Calculated properties

crystal & symmetry & case & theory & remark & result & lab value \\
\hline
NbWTiVO8 & Cm & - & MACE-MPA-0 (machine-learned potential) & - & polycrystalline shear modulus in the Voigt-Reuss-Hill approximation 39.85 GPa; polycrystalline Young's modulus (Hill) 109.1 GPa & - \\
ditantalum pentoxide & I4/mmm, no. 139 & - & PW91 & doubtful: it includes the strain energy of another functional's geometry & ΔH_f -2.76 eV/atom & Ta2O5 (β): formation enthalpy -489 kcal/mol, or -3.029 eV/atom (powder, 298.15 K, combustion bomb calorimetry) \\
SiGe₇ & P3m1, no. 156 & -4.5% uniaxial deformation along [0001] & r²SCAN & without LO-TO splitting & maximum zone-center phonon frequency (no LO-TO splitting) 426 cm⁻¹ & - \\
MoWS₄ & P3̄m1, no. 164 & - & HSE & - & theoretical direct gap E_g,dir 2.057 eV & MoWS4 (alloy, P63/mmc): smallest direct gap 1.85 eV (photoluminescence) \\
Pb₃BrI₅ & P3m1, no. 156 & - & optB88-vdW & - & ΔH_f -1.11 eV/atom & - \\
InZnY & Imma, no. 74 & -1.5% uniaxial deformation along [010] & revPBE & - & average DOS within approximately ±0.2 eV of the Fermi level 0.839 states/eV per atom; strain energy E_s 1.470 meV/atom; σ (uniaxial, tension positive) -1.377 GPa & - \\
AgAuO & F4̄3m, no. 216 & - & GGA-PBE & - & lowest Γ-point phonon frequency excluding acoustic modes (imaginary reported as negative) -297.2 cm⁻¹ & - \\
PbHf₂Sr₃O₉ & P3̄m1, no. 164 & - & GGA-PBEsol & - & ΔH_f -2.89 eV/atom & - \\
monoclinic hafnium(IV) oxide & P2₁/c, no. 14 & -1% uniaxial deformation along [010] & GGA-PBE & doubtful & orientationally averaged effective hole mass (harmonic average) 2.397 m₀ & - \\
Ga2AlSbAs2 & Cm & - & r²SCAN & - & V/N 24.8 A^3/atom & - \\
TaTiSr₂O₆ & P4/mmm, no. 123 & - & PBE+U & - & V/N 12.9 A^3/atom & - \\
NiPtFe₆ & P4/mmm, no. 123 & +1.5% uniaxial deformation along [110] & GGA-PBEsol & - & a-axis lattice constant 3.959 Å; density 10.33 g cm⁻³; average distance from each atom to its closest neighbor 2.468 Å; shortest bond length from Ni to its first coordination sphere 2.445 Å; largest Ni–ligand distance in the first coordination shell 2.445 Å; mean lateral strain ε_lat -0.636 % & - \\
AlCuNi & I4̄m2, no. 119 & - & EAM (force field) & doubtful & V/N 15.5 A^3/atom & - \\
RuCoSi & Pm & - & GGA-PBEsol & - & ΔH_f -0.46 eV/atom & - \\
GaIn₃Cu₄O₈ & P2/m, no. 10 & - & revPBE & doubtful: it includes the strain energy of another functional's geometry & ΔH_f -1.00 eV/atom & - \\
La2O3 & Pbcn & - & DFT-LDA & - & theoretical direct gap E_g,dir 3.897 eV & La2O3 (C-form, Ia-3): optical gap 5.6 eV (film, onset of strong absorption, UV absorption edge) \\
GaInSc₂O₆ & R32, no. 155 & ordered, space group R32, 100% unlike pairs & DFT-LDA & doubtful: it includes the strain energy of another functional's geometry & energy relative to the ordered R3 structure 23.19 meV/atom & - \\
Ni₂IrFe & P3̄m1, no. 164 & - & PET-OMat-S (machine-learned potential) & - & lowest Γ-point phonon frequency excluding acoustic modes (imaginary reported as negative) 81.75 cm⁻¹ & - \\
Zn₂Mg₃O₅ & R3̄m, no. 166 & -3% uniaxial deformation along [11̄00] & SevenNet-l3i5 (machine-learned potential) & - & V/N 9.7 A^3/atom & - \\
GeSi3 & Cmcm & +4.5% uniaxial strain along [001] & r²SCAN & - & a-axis lattice constant 7.752 Å; b lattice parameter 10.80 Å; c 4.059 Å; density 3.067 g cm⁻³; average distance from each atom to its closest neighbor 2.365 Å; shortest bond length from Ge to its first coordination sphere 2.407 Å & - \\
8H-SiC & P63mc & -1.5% biaxial strain in the (0001) plane & Tersoff (force field) & - & V/N 10.1 A^3/atom & unstrained SiC (8-layer polytype, P63mc): volume 10.34 Å³/atom (diffraction) \\
Nb₃Ta₂C₅ & Immm, no. 71 & in the Ta₂Nb₃N₅ lattice & PW91 & doubtful & average DOS within approximately ±0.2 eV of the Fermi level 0.326 states/eV per atom & - \\
Co₈PN & P4̄2m, no. 111 & - & GGA-PBEsol & - & density 7.696 g cm⁻³; average distance from each atom to its closest neighbor 1.949 Å; a-axis lattice constant 3.442 Å; c 9.409 Å; ⟨d_NN⟩ (P site, 4-fold coordination) 2.154 Å & - \\
NaI & Fm-3m & +1% biaxial strain in the (111) plane, other dimensions held & GGA-PBE & - & electron band mass 0.28 m₀ & - \\